Computed values

Formula & Symmetry & System & Functional & Remark & Result & observed \\
\hline
(11$\bar{2}$0)-oriented ordered In$_{0.5}$Al$_{0.5}$P$_{0.5}$Sb$_{0.5}$ surface & #160 & 8.6 Å thin film & HSE06@PBE & - & ionization energy 5.39 eV & - \\
AlSb & F-43m & - & DFT (PBEsol) & - & volume per atom 29.2 Å3/atom & volume 28.86 Å³/atom (diffraction) \\
In2GaN2As & P3m1 & - & DFT (PBEsol) & - & volume per atom 17.5 Å3/atom & - \\
Ga4Al3As7 & Cm & neutral As vacancy (site 4 of 7), 28-atom cell, from the pure elements & DFT (LDA) & - & E$_f$ 3.20 eV & - \\
(111)-oriented diamond cubic Si surface & - & 12.6 Å thick hydrogen-passivated film & DFT (PBEsol) & - & slab thickness between the outermost non-H nuclei 10.13 Å; shortest distance between non-H atoms 2.344 Å & - \\
(100)-oriented ordered PdGe$_{0.5}$Si$_{0.5}$ surface & #31 & 5.2 Å thin film & DFT (LDA) & doubtful: it includes the strain energy of another functional's geometry & specific surface energy 1.40 J/m² & - \\
Nb & Im-3m & Ta substituting for Nb, 1 in 32 & WC & doubtful: it includes the strain energy of another functional's geometry & ΔE$_{sub}$ 0.01 eV & - \\
FeRh & - & slab cut parallel to the (110) plane, roughly 11 angstroms thick & DFT (PBE) & - & density of electronic states g(E) within roughly 0.2 eV on either side of the Fermi level 0.889 states/eV per atom; spin polarization near E$_F$ -67.48 %; largest atomic spin magnetic moment 3.220 μ_B & - \\